Computed values

compound & symmetry & case & theory & remark & result & lab value \\
\hline
Mn3Pt & P-4m2 & -0.75% biaxial strain in the (001) plane & r2SCAN & - & DOS within ~0.4 eV of EF 0.622 states/eV per atom; maximum site-projected spin moment 3.470 μ_B & unstrained Mn3Pt (Cu3Au type, Pm-3m): ordered moment = 3 μB (for Mn, 77 K, atomically ordered) \\
NaYIr5Ag5 & Cmm2, #35 & under 6 GPa & PBE+rVV10L & - & computed band gap 0.00 eV & - \\
Pt3NiGe2Si2 & Pm, #6 & - & PET-OMat-S (machine-learned potential) & without LO-TO splitting & top zone-centre optical mode 412 cm-1 & - \\
MgO & F-43m, #216 & in the ZnO lattice & MACE-MPA-0 (machine-learned potential) & without LO-TO splitting & top zone-centre optical mode 430 cm-1 & unstrained MgO (rocksalt, Fm-3m): highest zone-centre phonon = 401 cm⁻¹ (powder, IR absorption) \\